Calculated properties

When MoN₂Ti [P6₃/mmc, #194] (NM calculation) is calculated with DFT-r2SCAN, the ρ_calc is 7.33 g/cm³, the cohesive energy Ec is 6.01 eV per atom and the Fermi-level density of states is 0.688 per eV per atom.
When Lu₂O₆W [P2/c, #13] is calculated with r2SCAN+U, the shear modulus is 86 GPa and the tensile modulus is 222 GPa.
We ran HSEsol on CsNdO₂ [P6₃/mmc, #194] and found that its V/N is 19.5 Å³/atom. As measured, it has a volume of 20.03 Å³/atom (diffraction).
When Cu₃Ni₄ [I4/mmm, #139] is calculated with DFT-r2SCAN, the bulk modulus B0 is 192 GPa.
When Cd₂HgS₃ [Cc, #9] is calculated with derived from HSE06, and from the study of doping limits (r2SCAN+rVV10, against HSE06's band edges), the energy span from the hole-doping limit to the electron-doping limit is 1.84 eV.
We ran r2SCANh on GaNbO4 [C2/m] and found that its V/N is 12.3 Å³/atom. Experiment gives GaNbO4 (C2) a volume of 12.59 Å³/atom (diffraction).
We ran DFT-r2SCAN on interstitial Cu in ilmenite-type LiNbO3 [R-3] and found that its binding energy for single-Cu insertion is -2.96 eV, its excess volume of the cell with one added Cu atom over the pristine cell is 17.3 Å3 and its net cell magnetic moment change ΔM for one added Cu atom is 1 Bohr magnetons.
When Ag2ZnSnTe4 [I-4] is calculated with HSE06+D3, the computed E_gap is 1.01 eV.